Computed values

Task: estimate the PBE+D3(BJ) result for the monoclinic GeN$_{2}$OSi(010) surface (Cm) (film 4.5 angstroms in thickness) (remark: doubtful: it includes the strain energy of another functional's geometry).
Answer: surface energy σ 2.20 J/m2

Task: estimate the GGA-PBEsol result for Bi replacing Ti (site 2 of 2) in rhombohedral BST50 (R3m) (site fraction 1/8).
Answer: a 5.657 Å, lattice constant c 13.90 Å, average nearest-neighbor distance at the 6-coordinate dopant site 2.143 Å and change in average atomic volume 4.829 %

Task: estimate the GGA-PBE result for the rhombohedral Hg$_{2}$Mg$_{2}$S$_{3}$Se(11$\bar{2}$0) surface (R3m) (film 6.3 angstroms in thickness).
Answer: E$_{vac}$ − E$_{CBM}$ 4.19 eV

Q: What does GGA-PBE give for a neutral P interstitial in Zn3PbSn2P6 (P-4m2) (24-atom cell, from the pure elements)?
A: The formation enthalpy is 1.21 eV.

Task: estimate the SevenNet-l3i5 (machine-learned potential) result for HgZn4Se4Te (Imm2).
Answer: lowest zone-centre optic mode frequency (negative when imaginary) 28.18 cm⁻¹

Q: What does GGA-PBEsol give for the rhombohedral CNTiV(11$\bar{2}$0) surface (R3m) (film 5.9 angstroms in thickness)?
A: The average nearest-neighbor distance is 1.954 Å, the film thickness t from the outermost nuclear positions is 4.506 Å and the shortest interatomic contact is 1.879 Å.

Q: What does LDA (VWN) give for a two-dimensional crystal of 1T-platinum diselenide (number of layers: 1)?
A: The computed E$_{gap}$ is 1.28 eV.
In the lab, PtSe2 (1T monolayer, P-3m1) shows a band gap of 1.9 eV (monolayer, film, 8.5 K, scanning tunneling spectroscopy).

Q: What does AM05 give for c-silicon?
A: The volume is 20.1 Å³ per atom.
Measurements on it find a volume of 20.02 Å³/atom (298 K, diffraction).

Task: estimate the GGA-PBE result for the hexagonal MoN$_{2}$V(10$\bar{1}$0) surface (P6$_{3}$/mmc) (film 4.8 angstroms in thickness).
Answer: E$_{vac}$ − E$_{F}$ 4.52 eV

Q: What does SevenNet-l3i5 (machine-learned potential) give for wurtzite indium antimonide (P6$_{3}$mc)?
A: The volume is 36.6 Å³ per atom.
Measurements on InSb (F-43m) find a volume of 33.85 Å³/atom (diffraction).

Q: What does r²SCAN give for NaBi (P4/mmm)?
A: The a is 3.414 Å, the lattice constant c is 4.838 Å, the density is 6.829 g/cc, the average nearest-neighbor distance is 3.414 Å and the shortest interatomic contact is 3.414 Å.
Experimentally, it has a = 3.47, c = 4.81 Å (NaBi type) and a density of 6.65 g/cm³ (X-ray).

Q: What does HSE give for a (010) thin film of O$_{4}$SiSn (thickness ≈ 9 Å, indexed as {100} in the underlying tetragonal cell, S substituted for the outermost O)?
A: The computed minimum direct energy gap is 2.291 eV.

Task: estimate the GGA-PBE result for In2GaAlSeS5 (P1).
Answer: hole effective mass m$_{h}$* harmonically averaged over directions 0.683 mₑ and mixing enthalpy with respect to R3 In$_{2}$GaAlSe$_{6}$ and R3 In$_{2}$GaAlS$_{6}$ 6.636 meV/atom

Q: What does GGA-PBEsol give for a neutral Ge-site vacancy (site 6 of 7) in trigonal Ge$_{7}$Sn (P3m1) (32-atom host supercell) (remark: doubtful)?
A: The net spin magnetisation per cell is 0.486 Bohr magnetons and the highest spin magnetic moment among all atomic sites is 0.019 Bohr magnetons.

Task: estimate the PET-MAD-S 1.6+D3(BJ) (machine-learned potential) result for Hf2SeS3 (Cm).
Answer: bulk modulus B 36 GPa

Task: estimate the GGA-PBE result for orthorhombic AlGaNP (P222$_{1}$) (remark: doubtful).
Answer: average DOS within approximately ±0.4 eV of the Fermi level 0.055 states/eV per atom

Task: estimate the LDA result for the rhombohedral AlN$_{2}$Sc(11$\bar{2}$0) surface (R$\bar{3}$m) (film 7.6 angstroms in thickness).
Answer: E$_{vac}$ − E$_{CBM}$ 3.61 eV

Q: What does PBE+D4 give for CsCl-type rubidium iodide (Pm$\bar{3}$m)?
A: The computed E$_{gap}$ is 3.59 eV.
Experimentally, RbI (rocksalt, Fm-3m) has a band gap of 6.1 eV.

Task: estimate the GGA-PBEsol result for CSnZr$_{2}$ MAX phase.
Answer: average DOS within approximately ±0.4 eV of the Fermi level 0.386 states/eV per atom

Task: estimate the GGA-PBEsol result for the monoclinic Mo$_{4}$Nb$_{3}$(110) surface (C2/m) (film 13.1 angstroms in thickness).
Answer: E$_{vac}$ − E$_{F}$ 4.36 eV

Q: What does GGA-PBEsol give for orthorhombic O$_{4}$TiV (Cmmm)?
A: The average DOS within approximately ±0.2 eV of the Fermi level is 0.464 states/eV per atom, the spin polarization P close to the Fermi level is 97.33 % and the highest spin magnetic moment among all atomic sites is 0.917 Bohr magnetons.

Task: estimate the SevenNet-0 (machine-learned potential) result for rhombohedral Cr$_{3}$Si$_{2}$V$_{3}$ (R32).
Answer: volume 12.2 Å³ per atom

Q: What does SCAN give for As replacing Si (site 2 of 3) in monoclinic GeIr$_{2}$Pt$_{2}$Si$_{3}$ (Pm) (with 16.7% arsenic)?
A: The average DOS within approximately ±0.4 eV of the Fermi level is 0.175 states/eV per atom.

Task: estimate the r²SCAN result for the trigonal Al$_{2}$GaSb$_{3}$(11$\bar{2}$0) surface (P3m1) (film 8.7 angstroms in thickness).
Answer: E$_{vac}$ − E$_{CBM}$ 4.10 eV

Task: estimate the HSE06@PBE result for the orthorhombic As$_{4}$Sr$_{3}$(010) surface (Fdd2) (film 13.3 angstroms in thickness).
Answer: E$_{vac}$ − E$_{CBM}$ 2.51 eV

Task: estimate the PET-MAD-S 1.6 (machine-learned potential) result for Se substituting for P (site 2 of 2) in B5P3As2 (Imm2) (1 in 9).
Answer: energy of substitution 1.09 eV

Task: estimate the vdW-DF-C09 result for cubic HfNi$_{4}$Y (F$\bar{4}$3m).
Answer: bulk modulus B 175 GPa

Q: What does GGA-PBEsol give for hexagonal tungsten disilicide?
A: The a is 4.582 Å and the lattice constant c is 6.611 Å.
Experiment gives it a = 4.614, c = 6.414 Å (hexagonal).

Q: What does LDA give for the bcc indium(111) surface (film 7.7 angstroms in thickness)?
A: The E$_{vac}$ − E$_{F}$ is 4.10 eV.
In the lab, In (I4/mmm) shows a work function of 4.2 eV.

Task: estimate the PET-MAD-S 1.6 (machine-learned potential) result for trigonal AuCdSn$_{2}$ (P$\bar{3}$m1) (remark: without LO-TO splitting).
Answer: ω$_{max}$(Γ) 141 cm⁻¹

Task: estimate the PBE+D3(BJ) result for In replacing Mg in CdI2-type magnesium bromide (biaxial ε$_{∥}$ = -0.5% on (0001), 11.1% In).
Answer: computed maximum gap around the Fermi energy 2.075 eV and computed highest occupied to lowest unoccupied eigenvalue gap 0.000 eV
When undoped MgBr2 (P-3m1) is measured, the band gap is 8.2 eV.

Q: What does vdW-DF-cx give for the (100) surface of Co2ZrSi2 (I4/mmm) (3.7 Å film)?
A: The E$_{vac}$ − E$_{F}$ is 4.44 eV.